Computed values

| crystal | space group | case | method | remark | result | measured |
|---|---|---|---|---|---|---|
| orthorhombic LuFeO3 | - | - | r²SCAN | - | volume 10.9 Å³/atom | volume = 10.94 Å³/atom (diffraction) |
| orthorhombic BeSiN2 | Pna21 | - | HSE | - | lattice parameter a 4.962 Å; cell length b 5.729 Å; lattice constant c 4.660 Å | a = 2.869, c = 4.668 Å (mean value; basic cell, superstructure ignored, on the paper's own axes) |
| mercuric chloride | Pnma, #62 | - | HSE06, corrected for spin-orbit coupling | it relaxed far from the starting structure | calculated Eg (direct) 4.42 eV | band gap = 4.4 eV |
| YNiGe3 | Cmmm, #65 | - | r²SCAN | - | volume 17.9 Å³/atom | - |
| Fe2Ge3 | P-4c2, #116 | - | r²SCAN+D4 | - | magnetic moment 0.00 μ_B/atom | - |
| CsCdAuS2 | Cmme, #67 | structure from r2SCAN with the rVV10 vdW correction | DD-RSH-CAM with spin-orbit coupling | - | calculated Eg (direct) 3.91 eV | - |
| chromium(II) chloride | Pnnm, #58 | - | rVV10 | in its own antiferromagnetic order | magnetic moment 0.00 μ_B/atom | - |
| cubic sodium tungstate | - | - | optB86b-vdW | - | ΔEf -2.29 eV/atom | formation enthalpy = -2.293 eV/atom (298 K) |
| monoclinic magnesium tungstate | - | - | HSE | - | modulus of elasticity in shear (isotropic) 65.6 GPa; isotropic Young's modulus 171 GPa; polycrystalline Poisson's ratio ν 0.305; C11 231 GPa; C12 95.3 GPa; C13 101 GPa | - |
| Bi7O5F11 | C2, #5 | - | HSE06+D3 | - | calculated Eg (direct) 5.37 eV | band gap = 4.05 eV (UV-vis diffuse reflectance) |
| ferroelectric lithium tantalate | - | - | BLYP | - | volume 11.1 Å³/atom | volume = 10.56 Å³/atom (diffraction) |
| CaZnOS | P63mc | - | vdW-DF3-opt2 | - | ΔEf -2.02 eV/atom | - |
| Pb3BiV3O12 | Cc | on the r2SCAN structure | TASK | - | calculated E_gap 3.28 eV | - |
| Tl4CdI6 | P4/mnc, #128 | - | GGA-PBEsol | - | lattice parameter a 9.001 Å; lattice constant c 9.605 Å | a = 9.229, c = 9.605 Å (293 K, diffraction) |
| Ba2GdInTe5 | Cmc21, #36 | - | r²SCAN | - | volume 37.4 Å³/atom | volume = 35.32 Å³/atom (153 K, diffraction) |
| barium zinc pyrophosphate | P-1, #2 | - | GGA-PBEsol | - | static εr 9.4 | - |